According to HSEsol, carbon at the nitrogen position in GaAl₃N₄ in P4̄3m, #215 (sublattice concentration 1/16) has a calculated maximum bandgap in the neighbourhood of the Fermi energy of 3.218 eV, a calculated gap between the highest occupied and lowest unoccupied levels of 0.000 eV, a M_tot per cell of 1 Bohr magnetons and a highest spin magnetic moment among all atomic sites of 0.291 Bohr magnetons. In the lab, Al0.75Ga0.25N (alloy, wurtzite, P63mc) shows a band gap of 5.25 eV (film, 300 K, deep-UV photoluminescence).
At the WC level, tin at the arsenic position (site 1 of 2) in Al₅P₃As₂ in R3m, #160 (sublattice concentration 1/6) (remark: doubtful: the moment doesn't fit the electron count, so bands are partly filled on this k-mesh) shows a M_tot per cell of 0.543 Bohr magnetons and a highest spin magnetic moment among all atomic sites of 0.077 Bohr magnetons.
According to PET-OMat-S (machine-learned potential), the (11-20) surface of Ga2Al2As3Sb in R3m (4.2 Å film) has a surface formation energy of 0.45 J/m².
At the PW91 level, Zn2SeTe in P3m1 (remark: without LO-TO splitting) shows a top zone-centre optical mode of 210 cm^-1.
According to GGA-PBE, lead at the gallium position in MAX-phase Ti₂CGa (25% Pb doping) has an electronic density of states near the Fermi level (within about 0.4 eV) of 0.400 states/eV per atom.
At the GGA-PBE level, cubic strontium fluoride(311) surface (8.8 Å thin film) shows a calculated Eg^dir of 5.082 eV.
At the MACE-MPA-0 (machine-learned potential) level, a neutral aluminum vacancy defect (site 3 of 3) in InGa₂Al₃P₆ in Cm, #8 (36-atom supercell, elemental reference states) shows an energy of formation of 3.38 eV.
At the r²SCAN level, HfZrTi₂O₈ in I4̄, #82 (remark: doubtful: it includes the strain energy of another functional's geometry) shows a formation energy of -3.58 eV per atom.